DFT results

[LDA] MnRuPdAl (space group F-43m), on the lattice of MnRuNiAl: density of states N(E) averaged over approximately EF ± 0.2 eV = 0.596 states/eV per atom, mean Fermi velocity ⟨vF⟩ = 1.888 10⁵ m/s, spin polarization P close to the Fermi level = 67.19 %, maximum local spin moment = 3.232 Bohr magnetons
[r²SCAN] SrLa2Zn3 (space group P4/mmm): density of states N(E) averaged over approximately EF ± 0.2 eV = 0.760 states/eV per atom, direction-averaged ωp = 3.458 eV, in-plane Drude plasma frequency = 3.651 eV, c-axis Drude plasma frequency = 3.036 eV, (ρλ)_avg over directions = 20.05 10⁻¹⁶ Ω m², in-plane ρ0 × λ (⊥ c) = 17.99 10⁻¹⁶ Ω m²
[vdW-DF2] ordered Ge0.25Si0.75 (space group Fmm2): calculated smallest valence-to-conduction band gap at the same k-point = 0.587 eV
[r²SCAN] ordered Ba0.75Sr0.25C2 (space group C2), +3.6% shear strain between [100] and [010]: strain energy = 2.607 meV/atom, stress in shear = 1.020 GPa
[r²SCAN] BaAuCd3 (space group I4mm): theoretical density = 8.238 g/cm^3, ⟨dNN⟩ = 2.979 angstrom, length of lattice vector a = 4.665 angstrom, c = 12.44 angstrom, mean first-shell distance at the Cd site = 2.891 angstrom
[PET-MAD-S 1.6 (machine-learned potential)] Ti4Ta4CrMo (space group P-1), -1.2% biaxial strain in the (001) plane (remark: without LO-TO splitting): maximum zone-center phonon frequency (no LO-TO splitting) = 262 cm-1
[HSE] MgZn3Te4 (space group P-43m), +3% biaxial strain in the (110) plane, other dimensions held: calculated energy gap = 1.95 eV; vs experiment: unstrained MgZn3Te4 (alloy, F-43m): band gap 2.4 eV (UV-vis-NIR transmittance)
[GGA-PBEsol] Ca4Rh2NiPdZn2 (space group Cm): density of states N(E) averaged over approximately EF ± 0.4 eV = 0.471 states/eV per atom, GH = 32.31 GPa, Hill-averaged Young's modulus = 84.92 GPa, highest Γ-point phonon frequency of the simulation cell = 238.7 cm-1, excess enthalpy over a mechanical mixture of Imm2 Ca2RhPdZn and Imm2 Ca2RhNiZn = 3.705 meV/atom, Poisson's ratio (Voigt–Reuss–Hill average) = 0.314
[PET-MAD-S 1.6 (machine-learned potential)] Ca8AgPd3 (space group P422): C44 = 12.16 GPa, Poisson's ratio (Voigt–Reuss–Hill average) = 0.312, polycrystalline longitudinal elastic wave velocity vl = 3.903 km s⁻¹, vt (polycrystal) = 2.042 km s⁻¹, elastic-constant Debye temperature TD = 222.7 K
[GGA-PBEsol] Ba2Al6BiSb (space group Amm2): heat of formation = -0.25 eV atom⁻¹
[r2SCAN+D3(BJ)-ATM] Be2ScWS3O3 (space group P1): average volume per atom = 13.2 Å³/atom
[HISS] Rb3LuCl6 (space group R-3): calculated smallest valence-to-conduction band gap at the same k-point = 7.192 eV, direction-averaged hole mass mh (harmonic mean) = 4.535 mₑ, GH = 5.64 GPa, Hill-averaged Young's modulus = 14.98 GPa, C11 = 26.78 GPa, C12 = 13.80 GPa